| crystal | symmetry | system | lab value | theory | remark | result |
|---|---|---|---|---|---|---|
| TiMgO3 | R3m, no. 160 | - | TiMgO3 (R-3): highest zone-centre phonon = 714 cm⁻¹ (powder, 293 K, Raman spectroscopy) | PBEsol+U | without LO-TO splitting | ω_max(Γ) 707 cm^-1 |
| Cu3Ba2YO7 | Pmmm, no. 47 | biaxial ε_∥ = +0.5%, (001) plane | Cu3Ba2YO7 (Pmmm): a = 3.816, b = 3.882, c = 11.655 Å (diffraction, on the paper's own axes); unstrained Cu3Ba2YO7 (Pmmm): density = 6.383 g/cm³ (X-ray density) | r2SCAN | - | a-axis length 3.830 Å; unit-cell edge length b 3.893 Å; cell parameter along the c axis 11.59 Å; ρ 6.402 g/cc; mean nearest-neighbor separation 2.079 Å; shortest center-to-vertex distance in the O coordination polyhedron 1.850 Å |